Simulation summary

Crystal	Symmetry	System	Method	Remark	Result	measured
yttrium copper telluride (Y7Cu3Te12)	P1, No. 1	-	r²SCAN+rVV10	-	V/N 31 A^3/atom	-
ZnAs2 (zinc diarsenide)	P21/c, No. 14	-	r²SCAN+rVV10	-	V/N 23 A^3/atom	volume 23.29 Å³/atom (diffraction)
NaAgGa2O4	I-4	-	hybrid DFT (HSE06)	-	theoretical direct band gap 2.87 eV; density 5.17 g/cm^3; energy above the lowest-energy combination of other phases 26 meV per atom	-
SrPd8Cu4	I4/mmm	(310) surface	DFT (r2SCAN)	-	surface energy σ 1.5 J m-2	-
Hf3N4 (hafnium(IV) nitride)	Pnma, No. 62	-	r²SCAN+rVV10	-	orientation-averaged dn/dp 1.40 10⁻³ per GPa; max. stress optical coefficient (SOC) 6.67 per TPa; maximum M2 (longitudinal acoustic mode) 4.41 10⁻¹⁵ s³/kg; max. Brillouin FOM (n⁷p²/ρv) 529 10⁻⁹ m² s/kg	-
STAS (Sr3Al3TaSi2O14)	-	-	hybrid DFT (HSE06)	-	theoretical direct band gap 6.47 eV; density 4.54 g/cm^3; energy above the lowest-energy combination of other phases -9 meV per atom	-
Al1 B1 O4 Sr1	Cccm, No. 66	-	DFT (r2SCAN)	-	magnetization M 0.0 μ_B/atom	-
SrTa2Sb2O9	I4/mmm	-	G0W0@r²SCAN (with r²SCAN's spin-orbit coupling added)	-	theoretical direct bandgap Eg,dir (G0W0 with SOC) 3.47 eV; theoretical minimum direct gap minus fundamental gap from G0W0 with spin-orbit coupling 0.46 eV	-
Ag1 Cu1 Si1 Te4 Zn1	I-4, No. 82	-	r²SCAN's bands fitted to HSE06's (with spin-orbit coupling)	-	bandgap of the input band structure (HSE06 with SOC) 0.93 eV	-
intermetallic Fe4Al(100) surface	I4/m, No. 87	-	DFT (r2SCAN)	-	work function φ 4.2 eV	-
S8 Sb5	F-43m, No. 216	-	r²SCAN+rVV10	-	magnetization M 0.0 μ_B/atom	-
B2 Cu2 S1 Se3	C2, No. 5	-	DFT (r2SCAN)	-	largest squared coupling factor of the longitudinal thickness mode 0.1 %; maximum longitudinal piezoelectric strain coefficient 1.0 pC/N; maximum longitudinal piezoelectric stress coefficient 0.16 C m⁻²; maximum e31,f 0.25 C m⁻²; maximum piezoelectric voltage constant g33 11.6 mV m/N; max. harvester FoM e31,f²/ε 0.7 GPa	-
Bi24 O41 P2	P222, No. 16	-	DFT (r2SCAN)	-	bulk modulus K 57 GPa	-
calcium nickel oxide (Ca2Ni3O8)	C2/m, No. 12	(201) facet, spin polarisation off	r²SCAN+U	-	surface energy σ 1.6 J m-2	-
Cd4 S3 Te1	Pmn21, No. 31	-	derived from AMSET without the carriers' screening of phonons (r²SCAN's bands fitted to HSE06's, with spin-orbit coupling), and from the phonons' Boltzmann equation (r²SCAN+rVV10)	-	ZT_max (p-type, T = 600 K, κph scaled from 300 K) 0.154	-
H4 Na2 O7 Te2(101) surface	P-1, No. 2	-	r²SCAN+rVV10	-	surface energy σ 0.4 J m-2	-
Pd2In3	P-3m1	-	G0W0@r²SCAN	-	G0W0 quasiparticle lifetime of electrons 2 eV above the Fermi level 13.1 fs; λ_IMFP of electrons at an energy of 2 eV (G0W0) 11.8 nm; λ_IMFP of electrons at an energy of 5 eV (G0W0) 4.0 nm; G0W0 hole lifetime at 2 eV 13.3 fs; inelastic mean free path (IMFP) of 2 eV holes from G₀W₀ 6.6 nm	-
NdCuAl3	I4mm	-	r²SCAN, for the best-conducting or the mean polarisation	above a zero of ε1 at 0.95 eV that is too damped to count	energy of the first plasmon for the polarisation of highest conductivity or averaged over polarisations 14.01 eV	-
indium tin oxide (In2SnO5)	Cmcm, No. 63	-	r²SCANh	without LO-TO splitting	maximum zone-center phonon frequency (no LO-TO splitting) 775 cm-1	-
yttrium cadmium sulfide (Y4CdS2)	Cmcm, No. 63	-	DFT (r2SCAN)	-	shear modulus 36 GPa; Young's modulus 92 GPa	-
BeSiSb2	I-42d	-	r²SCAN+rVV10	-	lattice thermal conductivity along the a axis at 300 K from the Boltzmann transport equation with r2SCAN 82.12 W m-1 K-1; κL along b at 300 K (r2SCAN, phonon BTE) 82.12 W m-1 K-1; κph ∥ c (300 K, BTE, r2SCAN) 76.96 W m-1 K-1; MFP below which phonons contribute 50% of κ_lat at 300 K (r²SCAN, BTE) 310.9 nm; κL (avg., isotopically pure, 300 K, r2SCAN-BTE) 89.71 W m-1 K-1; relative weight of four-phonon processes in the scattering of heat-conducting phonons at 300 K (r2SCAN Boltzmann transport) 18.4 %	-
YZrGa3	Immm	-	DFT (r2SCAN)	the magnetic order is undecided	maximum on-site magnetic moment 0.08 μB; saturation magnetization 0.02 T; magnitude of the spin polarisation P at the Fermi energy 5 %; energy by which FM order is favored over the best competing order 4 meV per magnetic atom	-
zirconium tantalum carbide (Zr2TaC3)	Immm, No. 71	-	DFT (r2SCAN)	-	average interband ε2 from 800 to 2500 nm 7.9; spectrally averaged (700–1350 nm) volume-normalised absorption of a small nanosphere in water 14.0 μm² per μm³; spectrally averaged (400–700 nm) volume-normalised absorption of a small nanosphere in water 10.7 μm² per μm³	-
silver indium gallium telluride (Ag2InGaTe4)	I-4, No. 82	-	r²SCAN+rVV10	-	lattice thermal conductivity along the a axis at 300 K from the Boltzmann transport equation with r2SCAN 1.45 W m-1 K-1; κL along b at 300 K (r2SCAN, phonon BTE) 1.45 W m-1 K-1; κph ∥ c (300 K, BTE, r2SCAN) 1.48 W m-1 K-1; MFP below which phonons contribute 50% of κ_lat at 300 K (r²SCAN, BTE) 68.7 nm; κL (avg., isotopically pure, 300 K, r2SCAN-BTE) 1.47 W m-1 K-1; relative weight of four-phonon processes in the scattering of heat-conducting phonons at 300 K (r2SCAN Boltzmann transport) 27.5 %	-